Computed values

According to DFT-r2SCAN, Au3Sb4Y3 (space group I-43d) has a volume of 24.3 Å³ per atom. Experiment gives it a volume of 23.66 Å³/atom (diffraction). At the DFT-r2SCAN level, K2MoNb2O9 (space group P-1) shows a computed least direct gap of 2.85 eV. According to HSEsol, Al5Ba4ITe11 (space group I-4) has a computed band gap of 2.51 eV. At the DFT-PBE level, CLiNO (space group Cm) shows a bulk modulus of 24 GPa. According to G0W0 from r²SCAN, AlCl6Lu (space group R3) (start: r²SCAN) has a least direct gap by G0W0 from r2SCAN of 7.98 eV and an excess of the least direct gap over the band gap by G0W0 from r2SCAN of 0.05 eV. According to r²SCAN+rVV10, CsS3Sn (space group P-1) has a volume of 30.2 Å³ per atom. At the DFT-r2SCAN level, HfTaMoRe3 (space group P-3m1) shows a shear modulus of 69 GPa and a Young's modulus of 190 GPa. According to DFT-r2SCAN, Lu4O9Pr2 (space group Cm) (remark: 4f moments left out) has a net magnetic moment of 0.00 μB per atom.